First-principles data

Crystal & Space group & System & Functional & Remark & Result & experiment \\
\hline
orthorhombic KGaOTe & Pmm2 & - & r2SCAN+D4 & - & density of states within about 0.2 eV of the Fermi level 0.180 states/eV per atom; mean Fermi velocity 10.05 10⁵ m/s & - \\
Rb2Cu2TiS4 & P42/mcm & +0.5% biaxial strain in the (001) plane & PET-OMat-S (machine-learned potential) & - & volume 23.7 Å³ per atom & unstrained Rb2Cu2TiS4 (P42/mcm): volume = 22.95 Å³/atom (153 K, diffraction) \\
Tl2RhF6 & Fm-3m & - & rev-vdW-DF2 & - & magnetic moment 0.11 μB per atom & - \\
trigonal Hf$_{4}$Si$_{2}$CN & P-3m1 & - & DFT (r2SCAN) & - & volume 15.1 Å³ per atom & - \\
hexagonal Ni$_{3}$Sb & P6$_{3}$/mmc & P = 20 GPa & DFT (r2SCAN) & - & density of states within about 0.2 eV of the Fermi level 0.652 states/eV per atom & - \\
monoclinic Ni$_{6}$Ga$_{2}$Al & C2/m & - & PET-OMat-S (machine-learned potential) & - & volume 11.8 Å³ per atom & - \\
monoclinic CaCdMn$_{8}$As$_{4}$ & P2/m & - & DFT (r2SCAN) & doubtful: the cells may be in different spin or electronic states, so their differences needn't come from the stated change & magnetic moment 2.34 μB per atom & - \\
MnNi6Zn & P-6m2 & - & MACE-MPA-0 (machine-learned potential) & - & elastic constant C44 52.97 GPa; Poisson's ratio (Hill average) 0.327; longitudinal speed of sound in a polycrystal 5.439 km/s; transverse speed of sound in a polycrystal 2.759 km/s; elastic Debye temperature 408.5 K & - \\
monoclinic Nb$_{2}$V$_{2}$C$_{3}$ & C2/m & - & optB88-vdW & - & density of states within about 0.2 eV of the Fermi level 0.538 states/eV per atom & - \\
epsilon-TiO & - & ε$_{biax}$ = -1.5% in the (0001) plane & hybrid DFT (HSE06) & - & volume 9.9 Å³ per atom & unstrained TiO (Fm-3m): volume = 9.89 Å³/atom (diffraction) \\
Zn4InAlO7 & P63/mmc & -1.6% uniaxial strain along [1-100] & DFT (r2SCAN) & - & volume 11.5 Å³ per atom & - \\
rock-salt SnSe & Fm-3m & - & rMS-RPBEl & - & volume 27.4 Å³ per atom & volume = 27.27 Å³/atom (diffraction) \\